rVV10 predicts that USSe in Pnma (+1.5% [100] uniaxial strain, lateral dimensions fixed) has a net moment of 0.67 μB per atom. In experiments on unstrained USSe (Pnma), the saturation moment per atom is 0.3633 μB (2 K, SQUID magnetometry).
DD-RSH-CAM gives ZrSi₅N₈ in I-4 a theoretical smallest direct gap of 5.219 eV.
PBEsol predicts that calcium potassium iodide (CaK₂I₄) in C2/m has a bulk modulus of 12 GPa.
HISS predicts that CoAl8 in I4/mmm has a theoretical band gap of 0.00 eV.
PET-OMat-S (machine-learned potential) predicts that barium calcium telluride (Ba₃CaTe₄) in P4/mmm (remark: without LO-TO splitting) has a top optical phonon of 148 cm⁻¹.
PBEsol gives calcium titanium oxide (Ca₃Ti₂O₇) in Cmc2₁ (ε_biax = -0.75% in the (001) plane) an energy relative to the unstrained cell of 1.176 meV/atom and a mean in-plane stress, positive in tension of -2.069 GPa.
MACE-MPA-0 (machine-learned potential) gives YNbNi₂Sn₂ intermetallic in R3m (remark: without LO-TO splitting) a top optical phonon of 250 cm⁻¹.
PBEsol predicts that YLuLa2O6 in P-3m1 has a volume of 16.4 Å³ per atom.
r2SCAN+rVV10 gives WNi4Al3 in I4/mmm (+2% uniaxial strain along [001]) a density of states within about 0.2 eV of the Fermi level of 0.534 states/eV per atom, an energy relative to the unstrained cell of 2.022 meV/atom and a uniaxial stress, positive in tension of 2.576 GPa.
LDA gives ZrTiS4 in P2/m (-1.5% biaxial strain in the (100) plane) a volume of 18.6 Å³ per atom.
HSE06+D3 gives POI₃ in Pmn2₁ (uniaxially strained by +0.5% along [001]) (remark: doubtful: the cell may not be fully relaxed) a theoretical band gap of 3.19 eV.
PBEsol predicts that C₄H₁₂Cl₂CoN₂₀ in P4nc (at 4 gigapascals) has a mean electron mass of 1.13 electron masses.
LDA predicts that W₂Ni intermetallic in I4/mcm has a density of states within about 0.2 eV of the Fermi level of 1.035 states/eV per atom.
WC gives LaRuAuGa2 in P4/nmm a theoretical band gap of 0.00 eV.
HSE03 predicts that In₂B₂PAs₃ in Cm (ε_biax = +0.75% in the (010) plane) has a theoretical band gap of 0.27 eV.
MACE-MPA-0 (machine-learned potential) predicts that Hg₇Ag₂ intermetallic in P-31m (lattice fixed to that of Au₇Ag₂) has a bulk modulus of 167 GPa.